First-principles data

DFT (PBE) predicts that the (100) surface plane of CdZn4S5 [I-4m2] (3.9 Å film) has a valence band maximum below the vacuum level of 5.94 eV.
rev-vdW-DF2 gives a two-dimensional structure of 3R-WS2 (1 layer) a conduction band minimum below the vacuum level of 4.04 eV.
PET-OMAD-S (machine-learned potential) predicts that hexagonal diamond Sn [P63/mmc] has a volume of 34.8 Å3/atom. When Sn (I41/amd) is measured, the volume is 27.05 Å³/atom (diffraction).
MS2 gives the (110) surface of Cs2SiF6 [Fm-3m] (9.4 Å film) a conduction band minimum below the vacuum level of 1.04 eV.